Computed values

With DFT (r2SCAN), we obtain for VFe3Ni12 (space group P4/mmm) a modulus of rigidity of 108 GPa and a modulus of elasticity in tension of 279 GPa.
With r2SCAN+rVV10, we obtain for Mg2ZnO3 (space group Immm) a volume per atom of 9 A^3/atom.
With DFT (r2SCAN), we obtain for Y2Ni5B4 (space group C2/m) a magnetic moment per atom of 0.0 Bohr magnetons per atom.
Calculations on Mg8Sn7BAs16 (space group I-4) with HSEsol yield a ΔHf of -0.3 eV/atom.
Calculations on ordered Mg0.25Zn0.75S (space group P-43m) with hybrid DFT (HSE06) yield a computed VBM–CBM gap of 3.6 eV. As measured, Mg0.25Zn0.75S (alloy, P63mc) has a band gap of 3.95 eV (film, 300 K, optical transmission).
With hybrid DFT (HSE06), we obtain for ordered PbTe0.5Se0.5 (space group R-3m) a computed minimum direct band gap of 0.95 eV and a computed band gap with SOC of 0.21 eV. Measurements on PbTe0.5Se0.5 (alloy, Fm-3m) find a band gap of 0.3 eV (300 K, optical gap).
Calculations on PbMg4Fe3P16O48 (space group P-1) with r2SCAN+U (remark: the magnetic order is undecided) yield a magnetic moment per atom of 0.1 Bohr magnetons per atom.
With RPA, on RPBE's structures, we obtain for the (001) face of Hf2TiN3 (space group I4/mmm) an E_ads^RPA(CO) of -0.36 eV.
With RPBE, we obtain for the (112) face of La3Pt4In7 (space group C2/m) a H adsorption energy (RPBE) of -0.20 eV, a RPBE-calculated adsorption energy E_ads for OH of -0.97 eV and an E_ads(H) − E_ads(OH) (RPBE) of 0.77 eV.
Calculations on CsCrF4 (space group P-62m) with r2SCAN+U yield a volume per atom of 17 A^3/atom. Experiment gives it a volume of 17.28 Å³/atom (293 K, diffraction).
Calculations on the (110) face of A15 Nb3Ir with DFT (r2SCAN) yield a work function Φ of 4.0 eV.
Calculations on ZrTi3N4 (space group Pm-3m) with r2SCAN+rVV10 yield a modulus of rigidity of 187 GPa and a modulus of elasticity in tension of 461 GPa.
With r2SCAN+rVV10, we obtain for bcc Nb a modulus of rigidity of 26 GPa and a modulus of elasticity in tension of 76 GPa. As measured, Nb (Im-3m) has a shear modulus of 37 GPa and a Young's modulus of 103 GPa (wire).
Calculations on wurtz-stannite Ag2CdSiS4 with r2SCAN+rVV10 yield a volume per atom of 22 A^3/atom.
Calculations on the (010) surface of BaB4Se7 (space group Pmn21) with DFT (r2SCAN) yield a surface formation energy of 0.3 J/m2.
Calculations on stannite-type Cu2HgSnTe4 with HSE06+D3 yield a computed minimum direct band gap of 0.56 eV, a computed band gap with SOC of 0.29 eV, a mass per unit volume of 6.90 g/cc and a decomposition energy ΔEd (compound minus competing phases) of -8 meV atom⁻¹. Experimentally, it has a density of 6.76 g/cm³ (stannite, 300 K, X-ray).
Calculations on CeIr2B (space group I41/amd) with DFT (r2SCAN) yield a mass per unit volume of 13.88 g/cc, a cohesive energy of 6.90 eV/atom and a density of states at the Fermi level of 0.62 per eV per atom.
Calculations on Ag2CdSnTe4 (space group I-4) with r2SCAN+rVV10 yield a mass per unit volume of 5.95 g/cc, a decomposition energy ΔEd (compound minus competing phases) of 19 meV atom⁻¹ and a cohesive energy of 2.85 eV/atom.
Calculations on the (001) face of Bi3FeNb12O36 (space group P1) with DFT (r2SCAN) yield a surface formation energy of 0.8 J/m2.
Calculations on Sr3B2S6 (space group C2/c) with DFT (r2SCAN) yield a volume per atom of 23 A^3/atom. Measurements on Sr3B2S6 (C2/c) find a volume of 23.05 Å³/atom (diffraction).
Calculations on zavaritskite (BiOF) with DFT (r2SCAN) yield a ΔHf of -1.9 eV/atom.
Calculations on YFeSi (space group P4/nmm) with DFT (r2SCAN) yield a modulus of rigidity of 59 GPa and a modulus of elasticity in tension of 146 GPa.
Calculations on AuGaTe2 (space group I-42d) (no spin) with r2SCAN+rVV10 yield a mass per unit volume of 7.32 g/cc, a cohesive energy of 3.19 eV/atom and a density of states at the Fermi level of 0.002 per eV per atom.
With DFT (r2SCAN), we obtain for Tb2Ni2Al (space group Cmmm) (remark: 4f levels left out) a computed VBM–CBM gap of 0.0 eV.